Simulation summary

PBE run on orthorhombic La5RhCuAl (Amm2) finished: average volume per atom = 28.0 Å3/atom
r²SCAN run on tetragonal La2NiGa10 (I4/mmm) finished: average volume per atom = 18.9 Å3/atom
HSE06 run on tetragonal TlCuHgI4 (I-4) finished: average volume per atom = 41.3 Å3/atom
r²SCAN run on tetragonal ordered AgCd0.5Zn0.5 (P4/mmm) finished: average volume per atom = 17.1 Å3/atom
PBEsol run on cubic perovskite BaZrO3 finished: average volume per atom = 14.6 Å3/atom; vs measured: volume 14.73 Å³/atom (diffraction)
r²SCAN run on hexagonal RaAgAu (P-6m2) finished: average volume per atom = 30.7 Å3/atom
r²SCAN run on Cu3Ni(OH)6Cl2 (R-3m) finished: average volume per atom = 10.3 Å3/atom
r²SCAN run on Ag2MgGeSe4 (I-42m) finished: average volume per atom = 25.9 Å3/atom
vdW-DF-cx run on monoclinic Sb2OSe2 (P21/m) finished: average volume per atom = 22.5 Å3/atom
r2SCAN+rVV10 run on cubic Hg3Sb2Se6 (I-43m) finished: average volume per atom = 31.8 Å3/atom
HSE06 run on rhombohedral ZnSnO3 (R3m) finished: average volume per atom = 13.5 Å3/atom
r²SCAN run on CuPt-ordered GaAs0.5P0.5 finished: average volume per atom = 21.5 Å3/atom
r2SCAN+rVV10 run on MgPb2As2 (P-3m1) finished: average volume per atom = 26.4 Å3/atom
r2SCAN+rVV10 run on tetragonal Cd2PI (I-42d) finished: average volume per atom = 31.6 Å3/atom
r²SCAN run on CrVO4-type InPO4 finished: average volume per atom = 12.2 Å3/atom; vs measured: volume 11.75 Å³/atom (diffraction)
r²SCAN run on monoclinic ScAu4 (C2/c) finished: average volume per atom = 17.9 Å3/atom
PBE run on cubic TiCrRe2 (Fm-3m) finished: average volume per atom = 14.2 Å3/atom
HSE06 run on rhombohedral LiNbWO6 (R3) finished: average volume per atom = 11.8 Å3/atom; vs measured: LiNbWO6 (P-421m): volume 11.29 Å³/atom (diffraction)
r²SCAN run on tetragonal Ag2HgBr4 (I-4) finished: average volume per atom = 31.8 Å3/atom
r2SCAN+rVV10 run on tetragonal BaBiPo8 (I4mm) finished: average volume per atom = 38.5 Å3/atom
r²SCAN run on monoclinic BaPbF6 (C2/m) finished: average volume per atom = 14.9 Å3/atom; vs measured: BaPbF6 (R-3m): volume 15.08 Å³/atom (diffraction)
PBEsol run on SrNi2As2 (I4/mmm) finished: average volume per atom = 17.1 Å3/atom
HSE06 run on SrBi2O6 (P-31m) finished: average volume per atom = 15.9 Å3/atom; vs measured: volume 15.77 Å³/atom (diffraction)
r2SCAN+rVV10 run on orthorhombic InGa2AlSb4 (Pmn21) finished: average volume per atom = 30.1 Å3/atom
r2SCAN+rVV10 run on rhombohedral ZnGe2Se3 (R3m) finished: average volume per atom = 23.1 Å3/atom
r²SCAN run on L12 ScGa3 (Pm-3m) finished: average volume per atom = 16.9 Å3/atom; vs measured: volume 17.17 Å³/atom (diffraction)
r²SCAN run on monoclinic Ba2SrNbO5(OH) (Cm) finished: average volume per atom = 15.2 Å3/atom
r²SCAN run on tetragonal CaOsSi3 (I4mm) finished: average volume per atom = 17.4 Å3/atom
r2SCAN+rVV10 run on orthorhombic NbPd2 (Immm) finished: average volume per atom = 15.4 Å3/atom
r²SCAN run on KAuF6 (R-3) finished: average volume per atom = 14.6 Å3/atom; vs measured: KAuF6 (R-3m): volume 14.83 Å³/atom (diffraction)
r²SCAN run on tetragonal Lu4RuOs (I422) finished: average volume per atom = 22.4 Å3/atom
r2SCAN+rVV10 run on triclinic RbB2F7 (P-1) finished: average volume per atom = 13.2 Å3/atom